Calculated properties

[PET-OMat-S (machine-learned potential)] YZnAs in P-6m2 (remark: without LO-TO splitting): highest optical phonon frequency at Γ = 232 cm⁻¹
[PBEsol] La2AsTe in R-3m, +0.5% biaxial strain in the (11-20) plane (remark: without LO-TO splitting): highest optical phonon frequency at Γ = 173 cm⁻¹
[r²SCAN] monoclinic WCa3O6 in C2/m, [100] axis strained uniaxially by -3% (remark: without LO-TO splitting): highest optical phonon frequency at Γ = 833 cm⁻¹; vs measured: unstrained WCa3O6 (P21/c): highest zone-centre phonon 810 cm⁻¹ (polycrystal, Raman)
[HISS] Zr5Hg in P4/mmm (remark: without LO-TO splitting): highest optical phonon frequency at Γ = 196 cm⁻¹
[rVV10] rhombohedral In2As2STe5 in R3m (remark: without LO-TO splitting): highest optical phonon frequency at Γ = 208 cm⁻¹
[r²SCAN] tetragonal AgPdPtHf in I-4m2 (remark: without LO-TO splitting): highest optical phonon frequency at Γ = 177 cm⁻¹
[HSE06] MgZnHg2S4 in I-42m (remark: without LO-TO splitting): highest optical phonon frequency at Γ = 331 cm⁻¹
[PBEsol] 10H-SiC in P3m1, [0001] axis strained uniaxially by +0.5% (remark: without LO-TO splitting): highest optical phonon frequency at Γ = 934 cm⁻¹; vs measured: unstrained SiC (3-layer polytype, F-43m): highest zone-centre phonon 795 cm⁻¹ (Raman)
[r²SCAN] delta-Ga2O3, at p = 6 GPa (remark: without LO-TO splitting): highest optical phonon frequency at Γ = 750 cm⁻¹; vs measured: Ga2O3 (monoclinic beta, C2/m) at ambient pressure: highest zone-centre phonon 766.7 cm⁻¹ (single crystal, 300 K, Raman scattering)
[PBEsol] hexagonal LiO in P-62m, [1-100] axis strained uniaxially by +3% (remark: without LO-TO splitting): highest optical phonon frequency at Γ = 891 cm⁻¹; vs measured: unstrained LiO (P63/mmc): highest zone-centre phonon 790 cm⁻¹ (powder, Raman)
[r²SCAN+rVV10] monoclinic Sn2VI6 in C2/m (remark: without LO-TO splitting): highest optical phonon frequency at Γ = 192 cm⁻¹
[PBEsol] Sr2TiGeO6 in Fm-3m (remark: without LO-TO splitting): highest optical phonon frequency at Γ = 814 cm⁻¹